First-principles data

Mg$_7$AlSbTe$_7$ [Pmm2, #25] by r2SCAN+rVV10 => mean atomic volume 33 Å³/atom
InS (indium(II) sulfide) [Cm, #8], spin-restricted by r2SCAN+rVV10 => calculated VBM–CBM gap 0.8 eV; vs lab value: InS (orthorhombic, Pnnm): band gap = 2.07 eV (4.2 K)
Rb$_4$InHf$_3$SbO$_{12}$ [P3m1, #156] by DFT-PBEsol => net magnetic moment μ 0.0 Bohr magnetons per atom
RaMo$_6$O$_{12}$ [I4/m, #87] by DFT-HSE06 => net magnetic moment μ 0.0 Bohr magnetons per atom
KNb$_3$O$_8$ (potassium triniobate) [Cmmm, #65] by DFT-r2SCAN => mean atomic volume 18 Å³/atom; vs lab value: KNb3O8 (Cmcm): volume = 14.91 Å³/atom (diffraction)
NH$_4$Mo$_3$S$_6$·NH$_3$ [Pm, #6] by r2SCAN+rVV10 (remark: the magnetic order is undecided) => largest atomic magnetic moment 0.47 μ_B, volume magnetization μ$_{0M}$ 0.00 T, magnitude of the spin polarisation of the Fermi-level density of states 0.00 %, energy by which FM order is favored over the best competing order -1 meV per magnetic atom
GaGe$_{31}$ [I$\bar{4}$3m, #217], spin-restricted by DFT-r2SCAN => calculated VBM–CBM gap 0.0 eV
GdBiZr6O16 [I-4m2] by DFT-r2SCAN (remark: the magnetic order is undecided) => largest atomic magnetic moment 6.86 μ_B, volume magnetization μ$_{0M}$ 0.29 T, energy by which FM order is favored over the best competing order -1 meV per magnetic atom
BeHPO4·H2O(001) [P1, no. 1] by r2SCAN+rVV10 (remark: may be polar) => surface energy σ 0.6 J m-2
KNbSi$_3$O$_9$ [P$\bar{6}$c2, #188] by a learned potential, harmonic, on a structure that the potential relaxed and DFT didn't => frequency of the softest zone-centre optic mode with a machine-learning interatomic potential (negative when imaginary) 77 1/cm, highest Γ-point phonon frequency without LO-TO splitting (machine-learning potential) 1169 1/cm, lowest cell-doubling zone-boundary phonon frequency (MLIP, imaginary modes shown as negative) 44 1/cm, imaginary soft-mode frequency from an ML potential (most negative value, 0 if none) 0 1/cm, upper limit of the phonon spectrum predicted by an ML potential 1169 1/cm, average phonon frequency from a machine-learning interatomic potential 486 1/cm
ZrIrAl [P6$_3$/mcm, #193] by DFT-HSE06 => calculated VBM–CBM gap 0.1 eV
Ba2Ta4Nb3O8S2 [I4/mmm] by DFT-r2SCAN => bulk modulus B$_0$ 134 GPa
NbPo$_2$ [P6$_3$/mmc, #194] by r2SCAN+rVV10 => bulk modulus B$_0$ 32 GPa
GdSI [Pmmn, #59] by r2SCAN+rVV10 => bulk modulus B$_0$ 21 GPa
YWN3 [R3] by a learned potential, on a structure that the potential relaxed and DFT didn't => MLIP-relaxed volume (no DFT relaxation) 13.24 Å³/atom, formation energy from a machine-learning potential on its own relaxed structure without DFT relaxation -0.984 eV atom⁻¹, ΔE$_{MLIP}$ vs. competing phases (MLIP-relaxed, not DFT-relaxed) 36 meV per atom
PmAl$_3$ [R$\bar{3}$m, #166] by DFT-r2SCAN => ρ 4.59 g/cc, formation energy ΔE$_{cp}$ relative to the most competing phases 30 meV per atom, density of states at the Fermi energy 0.36 per eV per atom